DFT results

## NaH3O2 (space group Pbca, No. 61)
CHGNet 0.3.0+D3(BJ) (machine-learned potential) results
atomic volume: 8.7 Å3/atom

## rhombohedral tungsten disulphide
PET-MAD-S 1.6+D3(BJ) (machine-learned potential) results
atomic volume: 17.9 Å3/atom
experimental value: volume = 17.74 Å³/atom (diffraction)

## MoRh3Al2 (space group P4/mmm, No. 123)
MACE-MPA-0 (machine-learned potential) results
atomic volume: 13.9 Å3/atom

## TaV2Ni6Zn3 (space group Cmmm, No. 65)
r²SCAN results
atomic volume: 12.0 Å3/atom

## SrCaWO5 (space group P1, No. 1)
MACE-MPA-0 (machine-learned potential) results
atomic volume: 16.6 Å3/atom

## KMgSbCl6 (space group P312, No. 149)
ωB97X results
atomic volume: 29.3 Å3/atom

## InGa2Sc3N6 (space group Amm2, No. 38)
PBEsol results
atomic volume: 12.7 Å3/atom

## InGa2TeSe2 (space group Cm, No. 8)
r2SCAN+D3(BJ) results
atomic volume: 28.2 Å3/atom

## TiRhSi (space group Pnma)
vdW-DF-cx results
atomic volume: 14.2 Å3/atom

## Li2AlBSe4 (space group C2, No. 5)
r²SCAN results
atomic volume: 20.5 Å3/atom

## SrCaSnPbTe4 (space group P2/m, No. 10)
r²SCAN results
atomic volume: 34.8 Å3/atom

## PuOsB4 (space group Cmmm, No. 65)
PET-OMat-S (machine-learned potential) results
remark: not the ground state
atomic volume: 10.3 Å3/atom